Simulation summary

body-centered cubic elemental tantalum by r2SCAN meta-GGA → density of states within about 0.2 eV of the Fermi level 1.266 states/eV per atom, mean Fermi velocity 6.123 10⁵ m/s
ScInSi2O7 [C2] by DFT (PBEsol) → hole mass (harmonic mean over directions) 2.252 m_e
tetragonal BaSn2PAs [P4mm, no. 99] by r2SCAN meta-GGA (remark: doubtful) → density of states within about 0.2 eV of the Fermi level 0.401 states/eV per atom
orthorhombic Nb2AsP [Imm2, no. 44] by MACE-MPA-0 (machine-learned potential) → bulk modulus 197 GPa
cubic Mn3RhN [Pm-3m, no. 221] by DFT (PBEsol) (remark: doubtful: a missing or small moment may come from starting with too little spin, or none) → volume 10.3 Å³/atom
Ti3P-type Ta3Si by DFT (PBEsol) → volume 16.5 Å³/atom
orthorhombic Cd3Hg3Zn2Se8 [Cmm2, no. 35], (001)-plane biaxial strain: +0.8% by r2SCAN meta-GGA → energy relative to the unstrained cell 0.515 meV/atom, mean in-plane stress, positive in tension 0.376 GPa
tetragonal La2CoVO6 [P4/mmm, no. 123] by DFT (PBEsol) → volume 11.2 Å³/atom
monoclinic Hf5N5O2 [C2/m, no. 12], (001)-plane biaxial strain: -0.8% by DFT (PBE) → longest distance from Hf to its first shell of neighbours 2.426 Å, strain normal to the (001) plane 0.598 %
Ti2HfCN2 [Imm2], +1% uniaxial strain along [100] by DFT (PBEsol) → volume 10.3 Å³/atom
monoclinic Ba2VFeO5 [Cc, no. 9] by PBE+U → net magnetic moment 0.00 μB/atom
iron pyrite (ferrous disulfide) by MACE-MPA-0 (machine-learned potential) → volume 13.3 Å³/atom; vs observed: volume = 13.24 Å³/atom (diffraction)
trigonal ZrNb4VN6 [P3m1, no. 156] by DFT (PBEsol) → volume 10.4 Å³/atom
trigonal MgZnO2 [P3m1, no. 156], (0001)-plane biaxial strain: +1% by HSE06@PBE → computed band gap 3.29 eV; vs observed: Mg0.5Zn0.5O (alloy): band gap = 4.5 eV (film)
orthorhombic Pd2RuPtSi8 [Pmm2, no. 25] by DFT (PBE) → density 6.368 g/cm³, mean distance to the nearest neighbour 2.461 Å, lattice constant a 4.067 Å, lattice constant b 5.753 Å, lattice constant c 8.176 Å, mean distance from the Pd site to its 8 nearest neighbours 2.506 Å
tetragonal hafnium(IV) oxide, (110)-plane biaxial strain: -1% by revPBE → energy relative to the unstrained cell 2.886 meV/atom, mean in-plane stress, positive in tension -3.864 GPa